First-principles data

Within PBEsol, K$_2$NaNbO$_4$(1 0 0) [No. 82] (14.3-Å-thick slab) is found to have an electron affinity of 2.23 eV.

Ca$_4$La$_2$As$_3$O$_2$(1 0 1) [No. 139] (13.3-Å-thick slab) was studied in r2SCAN, where its density of states within about 0.2 eV of the Fermi level equals 0.329 states/eV per atom.

Ag substituting for Fe (site 3 of 4) in Fe9CoPt2 [P4/mmm] (1 in 18) was studied in TM, where its density of states within about 0.4 eV of the Fermi level equals 0.681 states/eV per atom, its spin polarisation near the Fermi level equals -44.09 %, its net spin moment of the cell equals 51.13 μB and its largest spin moment on one atom equals 2.899 μB.

Ti$_2$MoAl$_3$(1 0 0) [No. 65] (8.1-Å-thick slab) was studied in r2SCAN, where its surface energy equals 1.78 J/m².

Within MS-B86bl, a Zn substitutional on Ga in Cu$_2$Ga$_2$SeTe$_3$ [No. 5] (sublattice concentration 1/8) (remark: doubtful: it includes the strain energy of another functional's geometry) is found to have a substitution energy of 0.08 eV.

B substituting for C (site 1 of 3) in Ti2W2AlC3 [P63mc] (4.17% B) was studied in OFR2, where its density of states within about 0.4 eV of the Fermi level equals 0.278 states/eV per atom.

Within HSE06, HfMnO$_4$(0 1 0) [No. 13] (10.3-Å-thick slab) (remark: not the ground state) is found to have a largest spin moment on one atom of 2.664 μB.

Within OFR2, Ge substituting for Ga (site 2 of 7) in InGa7As8 [Pm] (1 in 14) is found to have a theoretical gap between filled and empty levels of 0.000 eV.

MgTi$_2$Mo(1 1 0) [No. 123] (6.8-Å-thick slab) was studied in PBEsol, where its density of states within about 0.2 eV of the Fermi level equals 1.268 states/eV per atom.

NiMoB [No. 125] was studied in PET-OMat-S (machine-learned potential), where its shear modulus (Hill average) equals 103.7 GPa, its Young's modulus (Hill average) equals 274.1 GPa, its elastic constant C11 equals 400.7 GPa, its elastic constant C12 equals 188.4 GPa, its elastic constant C13 equals 193.4 GPa and its elastic constant C33 equals 351.1 GPa.

A Si substitutional on O (site 1 of 2) in hexagonal tungsten(VI) oxide [No. 191] (with 3.7% silicon) was studied in HSE06 (remark: doubtful: the cell isn't fully relaxed), where its theoretical widest gap near the Fermi level equals 2.128 eV and its theoretical gap between filled and empty levels equals 0.000 eV. Measurements on WO3 (hexagonal, P6/mmm) find a band gap of 2.74 eV (nanostructure, UV-vis diffuse reflectance).

Within r2SCAN, a neutral Mg vacancy (4-fold site) in Mg3BN3 [P4/mmm] (56-atom cell, from the pure elements) is found to have a formation energy of 4.76 eV.

A Pt substitutional on Co in L12 TiCo$_3$ (sublattice concentration 1/24) was studied in SevenNet-0 (machine-learned potential), where its substitution energy equals -0.76 eV.

Within HSE06, a Sr substitutional on Ba (12-fold site) in Ba$_4$As [No. 166] (sublattice concentration 1/28) is found to have a density of states within about 0.4 eV of the Fermi level of 0.870 states/eV per atom.

Within LDA, a (110)-oriented film of ScPtAgZn (ca. 9 Å thick, outermost silver exchanged for gold) (remark: doubtful) is found to have a density of states within about 0.2 eV of the Fermi level of 0.481 states/eV per atom.

Within PBEsol+U+D4, a sheet of NpSeO5 [P21/m] (1 layer) is found to have a largest spin moment on one atom of 0.816 μB.

In$_3$P$_2$As(1 0 0) [No. 31] (4.2-Å-thick slab) was studied in r2SCAN, where its electron affinity equals 3.50 eV.

Nb$_3$V$_3$Pt$_2$(10$\bar{1}$0) [No. 155] (10.1-Å-thick slab) was studied in PBEsol, where its density of states within about 0.2 eV of the Fermi level equals 1.313 states/eV per atom.

Within PBEsol, InSc$_2$AlO$_6$ [No. 8] is found to have a volume of 11.5 Å³ per atom.

Ba2ZnSn [P21/m] was studied in PBEsol, where its volume equals 36.0 Å³ per atom.

Ca$_3$Ag$_2$Zn(1 0 1) [No. 123] (3.4-Å-thick slab) was studied in PBEsol (remark: doubtful), where its density of states within about 0.2 eV of the Fermi level equals 0.921 states/eV per atom.

Within PBEsol, CdSn$_4$Se$_5$ [No. 139] is found to have a density of states within about 0.2 eV of the Fermi level of 0.083 states/eV per atom, a shear modulus (Hill average) of 27.16 GPa, a Young's modulus (Hill average) of 69.96 GPa, an elastic constant C11 of 89.48 GPa, an elastic constant C12 of 56.80 GPa and an elastic constant C13 of 16.48 GPa.

The (110) surface of Pd4Cu5 [I4/mmm] (17.0 Å film) was studied in r2SCAN+rVV10, where its work function equals 4.88 eV.

Within PBEsol, the (110) surface of Rh4NiIn5 [P4/mmm] (4.4 Å film) is found to have a density of states within about 0.2 eV of the Fermi level of 0.669 states/eV per atom.

Within PBEsol+DMFT, divanadium phosphide [No. 62] is found to have a largest lasting moment of a d shell in the paramagnet of 0.212 μB and a largest instantaneous moment of a d shell of 1.868 μB.

Within HSE06, a neutral In vacancy (next to 6 Ag and 6 In) in Au3Ag7In2 [P3m1] (48-atom cell, from the pure elements) (remark: doubtful: it includes the strain energy of another functional's geometry) is found to have a formation energy of -0.24 eV.

Within HSE06, a neutral vacancy on the vanadium sublattice (site 1 of 2) in V$_4$Mo$_5$ [No. 12] (36-atom simulation cell) is found to have a density of states within about 0.4 eV of the Fermi level of 0.598 states/eV per atom.

In$_4$Sc$_2$Ag$_5$Pd [No. 107] was studied in MACE-MPA-0 (machine-learned potential) (remark: doubtful: it relaxed to a cell whose proportions differ from the given one's by over 8%), where its highest zone-centre vibration of the computed cell equals 201.5 cm⁻¹ and its energy of mixing from In2ScPd3 and In2ScAg3 in the P4/mmm structure equals -2.333 meV/atom.

Within PET-OMAD-S (machine-learned potential), a Ta substitutional on Sn (site 4 of 4) in Sn$_4$S$_6$SeTe [No. 156] (sublattice concentration 1/16) (remark: doubtful: it includes the strain energy of another functional's geometry) is found to have a substitution energy of -1.58 eV.

C substituting for B in YIr4B4 [P42/n] (1 in 16) was studied in HSE06 (remark: doubtful: it includes the strain energy of another functional's geometry), where its substitution energy equals 2.43 eV.

Ti$_2$GaN(11$\bar{2}$0) [No. 160] (8.9-Å-thick slab) was studied in HISS (remark: doubtful: it includes the strain energy of another functional's geometry), where its surface energy equals 2.26 J/m².

An atomically thin sheet of Ta$_5$S$_8$ [No. 12] (number of layers: 2) was studied in rev-vdW-DF2, where its cleavage energy equals 0.44 J/m².